Simulation summary

Crystal, Symmetry, Functional, Curie temperature from exchange parameters fitted to energies of magnetic configurations [K], expt.
monoclinic perovskite BiMnO₃, "C2/c, #15", "r2SCAN+U fit to orders, Monte Carlo", 423, "Curie temperature 100 K (roughly, by magnetometry, on a single crystal)"